[LDA] monoclinic CoPtSe4 (space group P2/m), -3% [010] uniaxial strain: density of states within about 0.2 eV of the Fermi level = 0.390 states/eV per atom
[PET-OMat-S (machine-learned potential)] tetragonal In2AlP2As (space group I-4m2): lowest optical phonon at the zone centre (negative if imaginary) = 56.34 cm⁻¹
[HSE06] tetragonal SnGe3Si6 (space group I-4m2): calculated band gap = 0.83 eV
[r2SCAN+rVV10] rhombohedral Pb3SnSe3Te (space group R3m), (0001) in-plane biaxial strain of -2%: calculated band gap = 0.16 eV
[rVV10] monoclinic TaPt2Se4STe (space group Cm): density of states within about 0.4 eV of the Fermi level = 0.391 states/eV per atom, shear modulus (Hill average) = 23.69 GPa, Young's modulus (Hill average) = 60.23 GPa, highest zone-centre vibration of the computed cell = 289.1 cm⁻¹, energy of mixing from TaPt2Se5Te and TaPt2S5Te in the Cm structure = 3.948 meV/atom, Poisson's ratio (Hill average) = 0.271
[r2SCAN] orthorhombic NiZnGa (space group Amm2): lowest optical phonon at the zone centre (negative if imaginary) = 65.50 cm⁻¹
[PBEsol] Sr2ZrSnO6 (space group Pm) (remark: without LO-TO splitting): highest zone-center phonon = 744 cm-1
[SevenNet-0 (machine-learned potential)] Cu2Sb-type MnAlGe (space group P4/nmm), +2% uniaxial strain along [001], other dimensions held: lowest optical phonon at the zone centre (negative if imaginary) = 86.72 cm⁻¹
[r2SCAN] tetragonal Ca2CuAuN (space group P4/mmm): resistivity from phonons at 300 K (in the basal plane) = 28.77 μΩ cm, resistivity from phonons at 300 K (along c) = 8.644 μΩ cm, electron-phonon coupling constant λ = 0.282, electrons' mean free path at 300 K = 9.843 nm
[PBEsol] monoclinic CsRbAu2Te2Se4 (space group C2), +1% [100] uniaxial strain (remark: doubtful: two programs disagree under PBEsol): calculated band gap = 0.55 eV
[r2SCAN+SOC] trigonal LiTlGeF6 (space group P312): electron effective mass = 1.05 m_e
[PET-OMat-S (machine-learned potential)] orthorhombic SrSi (space group Pnma): volume = 27.7 Å³/atom [expt.: SrSi (Cmcm): volume 27.64 Å³/atom (diffraction)]
[SevenNet-l3i5 (machine-learned potential)] hexagonal MgNiP (space group P-6m2) (remark: without LO-TO splitting): highest zone-center phonon = 375 cm-1
[LDA] orthorhombic BeGePAs (space group I212121) (remark: doubtful: it includes the strain energy of another functional's geometry): formation energy = -0.21 eV/atom
[PET-OMAD-S (machine-learned potential)] TaZrN2 (space group Pmc21): lowest optical phonon at the zone centre (negative if imaginary) = 66.22 cm⁻¹
[PBEsol] trigonal Ag3Al2GaS6 (space group P31m): hole mass (harmonic mean over directions) = 0.629 m_e, shear modulus (Hill average) = 32.83 GPa, Young's modulus (Hill average) = 87.18 GPa, highest zone-centre vibration of the computed cell = 417.6 cm⁻¹, energy of mixing from AgAlS2 and AgGaS2 in the P3m1 structure = 1.390 meV/atom, Poisson's ratio (Hill average) = 0.328
[WC] monoclinic LuAlNb2O8 (space group Cm): electron effective mass = 1.15 m_e
[PBEsol] rhombohedral Pb3MoO6 (space group R-3) (remark: doubtful): mean electronic relative permittivity = 8.980, long-wavelength refractive index (mean over directions) = 2.997
[HSE06] Ca2AlTaO6 (space group Fm-3m): calculated smallest direct gap = 5.244 eV, hole mass (harmonic mean over directions) = 1.097 m_e
[PET-OMat-S (machine-learned potential)] orthorhombic MgYZn2In (space group F222): highest zone-centre vibration of the computed cell = 267.1 cm⁻¹
[r2SCAN+D3(BJ)-ATM] ScIrGa2 (space group Cmcm): density of states within about 0.2 eV of the Fermi level = 0.543 states/eV per atom
[TM] cubic TaRhCu4 (space group F-43m): volume = 12.5 Å³/atom
[PBEsol] rhombohedral TiTa3Zr2N6 (space group R32): density of states within about 0.4 eV of the Fermi level = 0.384 states/eV per atom, shear modulus (Hill average) = 176.3 GPa, Young's modulus (Hill average) = 445.4 GPa, elastic constant C11 = 577.0 GPa, elastic constant C12 = 190.8 GPa, elastic constant C13 = 167.2 GPa
[r2SCAN+D3(BJ)] tetragonal Ga4PAs2Sb (space group P-4m2): electron effective mass = 0.06 m_e